DFT results

HSE06 predicts that In2GaAsSb2 (P3m1) has a theoretical band gap Eg of 0.0 eV.
CHGNet 0.3.0+D3(BJ) (machine-learned potential) gives NbTaO5 (No. 11) a mean atomic volume of 14 Å3/atom.
PBE predicts that the F_O defect (2-fold site) in BiSi2NbO8 (No. 119) (1 in 24) (remark: doubtful: it includes the strain energy of another functional's geometry) has an energy of substitution of 0.2 eV.
When Ge (Fd-3m) is measured, the volume is 22.63 Å³/atom (diffraction). GFN1-xTB (tight binding) predicts that diamond-cubic Ge (Fd-3m) has a mean atomic volume of 24 Å3/atom.